DFT results

## Mn2FeZnC [P4/mmm], +1.6% uniaxial strain along [001], other dimensions held
GGA-PBE results
total magnetic moment per atom: 1.2 μB per atom

## cubic perovskite BaRuO3 [Pm-3m], at 6 GPa
optB86b-vdW results
total magnetic moment per atom: 0.2 μB per atom
experimental value: BaRuO3 (3C cubic perovskite, Pm-3m) at ambient pressure: saturation moment per atom = 0.16 μB

## CoAg₂Al₂ [R3̄m], spin-polarized, FM
LAK results
total magnetic moment per atom: 0.2 μB per atom

## IrNiSi [Pnma]
GGA-PBE results
total magnetic moment per atom: 0.0 μB per atom

## B2 ErZn [Pm-3m], -2% uniaxial strain along [110]
GGA-PBEsol results
total magnetic moment per atom: 1.2 μB per atom

## EuCo₂Al₉ [P6/mmm], under 10 GPa pressure
GGA-PBEsol results
total magnetic moment per atom: 0.6 μB per atom

## EuAl₂Te₄ [P4/nbm]
PBE+U results
total magnetic moment per atom: 1.0 μB per atom

## TiV₂NbO₈ [Cmmm], ε_biax = +2.4% in the (100) plane
DFT-LDA results
total magnetic moment per atom: 0.2 μB per atom

## TiNbCo₄ [F4̄3m], ε_biax = +1.5% in the (001) plane
GGA-PBE results
total magnetic moment per atom: 0.3 μB per atom

## VPtSi [F4̄3m]
GGA-PBEsol results
total magnetic moment per atom: 0.3 μB per atom

## BaSrMgReO₆ [F4̄3m], -1.5% strain applied along the [001] axis
GGA-PBE results
total magnetic moment per atom: 0.1 μB per atom

## VSnS₂Se₂ [P3m1]
PBE+D3(BJ) results
total magnetic moment per atom: 0.2 μB per atom

## NbTaV2O8 [Pm], +1.5% biaxial strain in the (001) plane
GGA-PBE results
total magnetic moment per atom: 0.3 μB per atom

## PdNi [P6̄m2]
DFT-LDA results
total magnetic moment per atom: 0.5 μB per atom

## pyrochlore Y₂Mn₂O₇, spin-polarized, FM
GGA-PBE results
total magnetic moment per atom: 0.5 μB per atom
experimental value: Y2Mn2O7 (Fd-3m): saturation moment per atom = 0.4818 μB (powder, 5 K, magnetization versus field)

## Fe₂Pt₃Ni₃ [P4mm], -2% strain applied along the [001] axis
GGA-PBEsol results
total magnetic moment per atom: 1.2 μB per atom